Calculated properties

1. orthorhombic GaInSeTe [Fmmm]: MACE-MPA-0 (machine-learned potential) (remark: without LO-TO splitting) highest-frequency Γ mode without LO–TO splitting 239 cm^-1
2. trigonal AsBi5Se3Te3 [P3m1]: SevenNet-0+D3(BJ) (machine-learned potential) (remark: without LO-TO splitting) highest-frequency Γ mode without LO–TO splitting 170 cm^-1
3. tetragonal ordered CdSe0.5Te0.5 [P-4m2], -2.4% biaxial strain in the (001) plane: PBE+D3(BJ) (remark: without LO-TO splitting) highest-frequency Γ mode without LO–TO splitting 172 cm^-1
4. rhombohedral ordered Sc0.5Ga0.5N [R-3m], on the lattice of ScAlN2: PBEsol (remark: without LO-TO splitting) highest-frequency Γ mode without LO–TO splitting 684 cm^-1
5. trigonal Al4S2SeTe [P3m1]: PET-OMAD-S+D3(BJ) (machine-learned potential) (remark: without LO-TO splitting) highest-frequency Γ mode without LO–TO splitting 469 cm^-1
6. GeSi5 [P3m1], +2.25% biaxial strain in the (0001) plane, other dimensions held: optB88-vdW (remark: without LO-TO splitting) highest-frequency Γ mode without LO–TO splitting 479 cm^-1
7. rhombohedral GeMgN2 [R3m], at 5 GPa: PET-OMAD-S (machine-learned potential) (remark: without LO-TO splitting) highest-frequency Γ mode without LO–TO splitting 835 cm^-1
8. hcp Cu: EAM (force field) (remark: without LO-TO splitting) highest-frequency Γ mode without LO–TO splitting 260 cm^-1
9. tetragonal C2La [I4/mmm], on the lattice of YC2: r2SCAN (remark: without LO-TO splitting) highest-frequency Γ mode without LO–TO splitting 1786 cm^-1
10. cubic AlGaO3 [Pm-3m]: MACE-MPA-0 (machine-learned potential) (remark: without LO-TO splitting) highest-frequency Γ mode without LO–TO splitting 753 cm^-1
11. rhombohedral La2MoO6 [R-3]: PBE (remark: without LO-TO splitting) highest-frequency Γ mode without LO–TO splitting 783 cm^-1
12. hexagonal Al2NP [P-6m2]: PBE+D3(BJ) (remark: without LO-TO splitting) highest-frequency Γ mode without LO–TO splitting 717 cm^-1
13. hexagonal CoNiRu2 [P-6m2]: SevenNet-0 (machine-learned potential) (remark: without LO-TO splitting) highest-frequency Γ mode without LO–TO splitting 298 cm^-1
14. cubic Ag3AuCl4 [P-43m]: PBE (remark: without LO-TO splitting) highest-frequency Γ mode without LO–TO splitting 197 cm^-1
15. orthorhombic Ir2NbO8Ru [Cmm2]: MACE-MPA-0 (machine-learned potential) (remark: without LO-TO splitting) highest-frequency Γ mode without LO–TO splitting 688 cm^-1
16. hexagonal B2Mn [P6/mmm]: PBE (remark: not the ground state; without LO-TO splitting) highest-frequency Γ mode without LO–TO splitting 871 cm^-1
17. BN [P-6m2]: LDA (remark: without LO-TO splitting) highest-frequency Γ mode without LO–TO splitting 1395 cm^-1; vs experiment: BN (hexagonal, AA' stacking, P63/mmc): highest zone-centre phonon 1366 cm⁻¹ (Raman spectroscopy)
18. reidite (O4SiZr) [I41/a]: PBEsol (remark: without LO-TO splitting) highest-frequency Γ mode without LO–TO splitting 875 cm^-1; vs experiment: highest zone-centre phonon 887 cm⁻¹ (298 K, Raman)
19. monoclinic ordered Sc0.875Al0.125N [C2/m]: MACE-MPA-0 (machine-learned potential) (remark: without LO-TO splitting) highest-frequency Γ mode without LO–TO splitting 652 cm^-1
20. tetragonal ordered Hf0.5Ti0.5C [P4/mmm]: MACE-MPA-0 (machine-learned potential) (remark: without LO-TO splitting) highest-frequency Γ mode without LO–TO splitting 609 cm^-1
21. orthorhombic Al2Bi3In2P [Pmm2]: PET-MAD-S 1.6 (machine-learned potential) (remark: without LO-TO splitting) highest-frequency Γ mode without LO–TO splitting 371 cm^-1
22. tetragonal ordered Sn0.1Si0.4Ge0.5 [I-4m2]: r2SCAN (remark: without LO-TO splitting) highest-frequency Γ mode without LO–TO splitting 402 cm^-1
23. monoclinic ordered Si0.5Ge0.5 [Cm], +1.6% biaxial strain in the (010) plane: Tersoff (force field) (remark: without LO-TO splitting) highest-frequency Γ mode without LO–TO splitting 499 cm^-1; vs experiment: Si0.5Ge0.5 (diamond-type random alloy, Fd-3m): highest zone-centre phonon 490 cm⁻¹ (film, 300 K, Raman scattering)
24. trigonal C5HfSi4 [P3m1]: PET-OMAD-S (machine-learned potential) (remark: without LO-TO splitting) highest-frequency Γ mode without LO–TO splitting 913 cm^-1